Task: estimate the rSCAN result for Ag4ZnCdO8 in F-43m (on the lattice of Cu4ZnCdO8) (remark: doubtful: the cells may be in different spin or electronic states, so their differences needn't come from the stated change).
Answer: electronic density of states near the Fermi level (within about 0.4 eV) 0.883 states/eV per atom

Task: estimate the RPA@r2SCAN result for CaNiPH in P6_3mc, no. 186.
Answer: ΔH_f -0.6 eV/atom

Task: estimate the PET-MAD-S 1.6 (machine-learned potential) result for the cadmium hafnium zirconium nitride Cd2HfZrN4 in P2/m, no. 10.
Answer: Voigt–Reuss–Hill shear modulus 84.28 GPa, modulus of elasticity (Hill average) 219.7 GPa, Poisson's ratio (Voigt–Reuss–Hill average) 0.303, polycrystalline longitudinal elastic wave velocity v_l 5.742 km s⁻¹, isotropic aggregate V_S 3.050 km s⁻¹ and Debye temperature from elastic constants 435.9 K

Q: What does OFR2 give for the chromium gallium nitride Cr2GaN in R3m, no. 160?
A: The net magnetization is 1.1 Bohr magnetons per atom.

Task: estimate the HSE06+D3 result for AsN9 in R-3, no. 148 (keeping the SbN9 lattice).
Answer: computed minimum direct band gap 4.559 eV and reciprocal of the direction-averaged inverse hole effective mass 2.208 m_e

Q: What does PET-OMat-S (machine-learned potential) give for CoNiAuAgSn4 in Cm, no. 8?
A: The V/N is 20 A^3/atom.

Task: estimate the LDA result for the magnesium tungsten selenide MgW5Se8 in F-43m, no. 216.
Answer: ΔH_f 0.0 eV/atom

Task: estimate the r2SCANh result for KGaBr6 in P1 (-1% uniaxial strain along [001]).
Answer: computed minimum direct band gap 3.233 eV

Q: What does SCAN+rVV10 give for strontium pyroniobate (Sr2Nb2O7) in C2/m, no. 12 (remark: doubtful)?
A: The electron effective mass m* is 2.33 m_e.

Q: What does r2SCAN give for the barium calcium tin oxide Ba3CaSn2O9 in P-3m1, no. 164 (-1% biaxial strain parallel to (10-10))?
A: The computed band-gap energy is 0.0 eV.

Q: What does r2SCAN give for Cd2Hg4Se3S3 in P1, no. 1 (remark: doubtful: the gap is so narrow that the bands may be crossed or inverted)?
A: The computed minimum direct band gap is 0.079 eV.

Task: estimate the PBEsol+SOC result for TiAu2Zn intermetallic in P4/mmm, no. 123.
Answer: net magnetization 0.2 Bohr magnetons per atom

Task: estimate the PBEsol result for C24H56BiI9N4 in P-1, no. 2 (+3% [010] uniaxial strain).
Answer: V/N 13 A^3/atom
Measurements on unstrained C24H56BiI9N4 (P-1) find a volume of 12.49 Å³/atom (290 K, diffraction).

Task: estimate the HSE06 result for C12H30I4N2 in C2/m (at 1.5 GPa) (remark: doubtful).
Answer: reciprocal of the direction-averaged inverse hole effective mass 4.319 m_e

Q: What does PBEsol give for PuTl3 intermetallic in Pm-3m, no. 221 (+4.5% biaxial strain parallel to (111))?
A: The electronic density of states near the Fermi level (within about 0.4 eV) is 1.915 states/eV per atom, the largest atomic spin magnetic moment is 5.394 μ_B and the average of the two in-plane principal stresses (tension taken as positive) is 3.825 GPa.

Q: What does rVV10 give for C15H7Cl2N4O2 in P2_1/c, no. 14 (at p = 0.5 GPa)?
A: The V/N is 11 A^3/atom.
Experiment gives C15H7Cl2N4O2 (P21/c) at ambient pressure a volume of 11.85 Å³/atom (293 K, diffraction).

Task: estimate the r2SCAN result for Mn5FeCo6 intermetallic in Cmmm, no. 65.
Answer: V/N 11 A^3/atom

Q: What does HSE06 give for the calcium cobalt silver silicide CaCoAgSi2 in I-4m2, no. 119 (keeping the CaCoCuSi2 lattice)?
A: The bulk modulus K is 145 GPa.

Task: estimate the SevenNet-l3i5 (machine-learned potential) result for Lu4Pd5In in P4/mmm.
Answer: bulk modulus K 102 GPa

Task: estimate the EAM (force field) result for Fe4PtPd intermetallic in F-43m, no. 216.
Answer: bulk modulus K 216 GPa

Q: What does HSE06 give for the cesium sodium gallium bromide Cs2NaGaBr6 in Fm-3m, no. 225 (keeping the Cs2NaInBr6 lattice) (remark: doubtful)?
A: The reciprocal of the direction-averaged inverse hole effective mass is 1.485 m_e.

Task: estimate the MGGAC result for bismuthinite (bismuth sulphide) ((100) plane strained biaxially by +3%, remaining dimensions unchanged).
Answer: computed minimum direct band gap 2.084 eV
In the lab, Bi2S3 (Pnma) shows a smallest direct gap of 1.7 eV (electrodeposited film).

Task: estimate the PBEsol result for TlAlPAs in I4_1md, no. 109.
Answer: reflectivity R(λ = 589 nm) 58.26 %, optical constant n at 589 nm 3.620, k at 589 nm 3.653, optical constant n at 193 nm 1.006 and k at 193 nm 2.521

Q: What does PBEsol give for Ba2SnGeO6 in P4/mmm?
A: The electronic density of states near the Fermi level (within about 0.2 eV) is 0.148 states/eV per atom.